{"formula": "Sm6O6TeS2", "sg": "P-31m, #162", "xc": "PBEsol", "volume [Å³/atom]": 17.9}
{"formula": "C40 vanadium disilicide", "case": "(11-20)-plane biaxial strain: +0.5%", "xc": "CHGNet 0.3.0 (machine-learned potential)", "volume [Å³/atom]": 12.8, "experiment": "unstrained VSi2 (P6422): volume = 12.82 Å³/atom (diffraction)"}
{"formula": "ordered Sc0.5Ga0.5N", "sg": "Cm, #8", "xc": "r2SCAN", "volume [Å³/atom]": 10.5}
{"formula": "C4H10N4Te2", "sg": "P-1, #2", "case": "P = 4 GPa", "xc": "r2SCAN+D3(BJ)-ATM", "volume [Å³/atom]": 9.7}
{"formula": "GaCu2Mn", "sg": "P4/mmm, #123", "xc": "MACE-MPA-0 (machine-learned potential)", "remark": "not the ground state", "volume [Å³/atom]": 13.1}
{"formula": "molybdenum", "case": "-1.2% uniaxial strain parallel to [001]", "xc": "spline MEAM (force field)", "volume [Å³/atom]": 15.8, "experiment": "unstrained Mo (Im-3m): volume = 15.59 Å³/atom (diffraction)"}
{"formula": "Sn8GePb7", "sg": "P-4, #81", "case": "P = 1 GPa", "xc": "r2SCAN", "volume [Å³/atom]": 36.4}
{"formula": "C4H12CuN2O4", "sg": "P21/c", "case": "at 1 GPa", "xc": "r2SCAN+D3(BJ)", "volume [Å³/atom]": 7.8, "experiment": "C4H12CuN2O4 (P21/c) at ambient pressure: volume = 8.71 Å³/atom (295 K, diffraction)"}
{"formula": "LaSeH", "sg": "P-6m2, #187", "xc": "SCAN", "volume [Å³/atom]": 19.9}
{"formula": "ordered Al0.5Ga0.5N", "sg": "P3m1, #156", "case": "P3m1-ordered, unlike-pair fraction 25%", "xc": "r2SCAN", "volume [Å³/atom]": 10.9}
{"formula": "ordered Cd0.2Hg0.8Se0.6Te0.4", "sg": "Cm, #8", "xc": "BEEF-vdW", "volume [Å³/atom]": 34.2}
{"formula": "Al3N2As", "sg": "R32, #155", "xc": "r2SCAN+rVV10", "volume [Å³/atom]": 20.0}
{"formula": "ordered BaPdSe0.5S1.5", "sg": "Pm, #6", "xc": "r2SCAN", "volume [Å³/atom]": 26.6}
{"formula": "In4AuP2", "sg": "C2/m, #12", "xc": "SG4", "volume [Å³/atom]": 23.1}
{"formula": "C5H7I2N5", "sg": "Pnma, #62", "xc": "rVV10", "volume [Å³/atom]": 13.3}
{"formula": "Co2PtCu4", "sg": "Imm2", "xc": "r2SCAN", "volume [Å³/atom]": 12.1}
{"formula": "Zr2Ir3CuSi4", "sg": "P-4m2", "case": "+3% biaxial strain in the (001) plane", "xc": "HSE06", "volume [Å³/atom]": 15.8}
{"formula": "ordered SnSi2.5Ge0.5C3", "sg": "R3m, #160", "case": "P = 2.5 GPa", "xc": "r2SCAN", "volume [Å³/atom]": 12.9}
{"formula": "Al7NAs6", "sg": "R3m, #160", "xc": "PBEsol", "volume [Å³/atom]": 21.0}
{"formula": "scheelite-type barium molybdate", "case": "+3% uniaxial strain parallel to [100]", "xc": "PET-MAD-S 1.6 (machine-learned potential)", "volume [Å³/atom]": 16.9, "experiment": "unstrained BaMoO4 (I41/a): volume = 16.67 Å³/atom (298 K, diffraction)"}
{"formula": "Li4Au", "sg": "I4/m, #87", "xc": "r2SCAN+SOC", "volume [Å³/atom]": 15.8}
{"formula": "In2AgNi2Cu3", "sg": "R3m, #160", "xc": "HSE06", "volume [Å³/atom]": 14.4}
{"formula": "HfBa2OS3", "sg": "Immm, #71", "xc": "PBEsol", "volume [Å³/atom]": 23.4}
{"formula": "Zn2Sb2O7", "sg": "C2/m, #12", "xc": "HSE06", "volume [Å³/atom]": 14.6}